Computed values

PET-OMat-S (machine-learned potential) gives triclinic Sn2PbSi3C4Ge2 (space group P1, triclinic) a volume per atom of 17.2 Å^3/atom.

PBEsol gives monoclinic Hf2FeCo6 (space group C2/m, monoclinic) a volume per atom of 12.3 Å^3/atom.

rev-vdW-DF2 predicts that triclinic NiSe5SF2 (space group P1, triclinic) has a volume per atom of 21.0 Å^3/atom.

PBEsol predicts that Zr3RhNi2Ga3 (space group P-62m) has a volume per atom of 15.7 Å^3/atom.

HSE06+D3 gives monoclinic PdGeS4 (space group P2/m, monoclinic) a volume per atom of 19.2 Å^3/atom.

PET-OMat-S (machine-learned potential) predicts that rhombohedral NiGaSi2O6 (space group R3, rhombohedral) has a volume per atom of 9.3 Å^3/atom.

PBEsol predicts that Sc2FePd (space group P4/mmm) has a volume per atom of 15.8 Å^3/atom.

PBEsol gives orthorhombic ordered In0.2Ga0.8Sb (space group Imm2, orthorhombic) a volume per atom of 29.7 Å^3/atom.

r2SCAN predicts that orthorhombic Zn2BiSbN4 (space group Pmn2_1, orthorhombic) has a volume per atom of 14.6 Å^3/atom.

EAM (force field) predicts that Fe6Co2PdPtNi6 (space group Fmm2) has a volume per atom of 11.6 Å^3/atom.

HSE06 predicts that monoclinic Cs3IrF6 (space group C2/m, monoclinic) has a volume per atom of 22.1 Å^3/atom.

PET-MAD-S 1.6 (machine-learned potential) predicts that Sc6TeSSe (space group Cm) has a volume per atom of 21.3 Å^3/atom.

PBEsol gives tetragonal Hf2TaIr (space group P4/mmm, tetragonal) a volume per atom of 18.1 Å^3/atom.

PET-OMat-S (machine-learned potential) gives tetragonal Au3AgCu2 (space group P4/mmm, tetragonal) a volume per atom of 15.9 Å^3/atom.

MACE-MPA-0 (machine-learned potential) predicts that YCo5 (space group P6/mmm) has a volume per atom of 13.8 Å^3/atom. As measured, it has a volume of 14.06 Å³/atom (diffraction).

r2SCAN gives rhombohedral MnCo4Te6 (space group R-3, rhombohedral) (remark: not the ground state; doubtful) a volume per atom of 20.6 Å^3/atom.